Calculated properties

We ran PBE+D3(BJ) on P-gold(I) bromide (-2.25% uniaxial strain along [100]) and found that its volume is 27.1 Å3/atom. As measured, unstrained AuBr (P42/ncm) has a volume of 28.02 Å³/atom (diffraction).

When ZrTiO4 (Cmmm) (+1.6% biaxial strain in the (100) plane) is calculated with DFT (PBE), the volume is 12.2 Å3/atom.